Simulation summary

| crystal | symmetry | case | method | result | lab value |
|---|---|---|---|---|---|
| Heusler NbCo2Al | Fm-3m | - | r2SCAN-L | DOS near EF (about ±0.4 eV) 0.282 states/eV per atom; spin polarisation in the vicinity of the Fermi level 91.28 %; maximum spin magnetic moment on a single atom 1.067 μB | ordered moment = 0.67 μB (for Co) |
| Y₅SiSe₄ | I4/m, tetragonal | neutral point defect V_Se, supercell of 30 atoms | r2SCAN | average outward relaxation of the first-neighbor shell around the defect -0.025 Å; maximum displacement of a host atom from its unrelaxed position 0.056 Å | - |
| Mo₄AsP₃ | Pm, monoclinic | - | HSEsol | average volume per atom 14.4 Å³/atom | - |
| LiSnBr3 | R3c | (11-20) surface, 10.8 Å film | rev-vdW-DF2 | electron affinity (EA) 3.98 eV | - |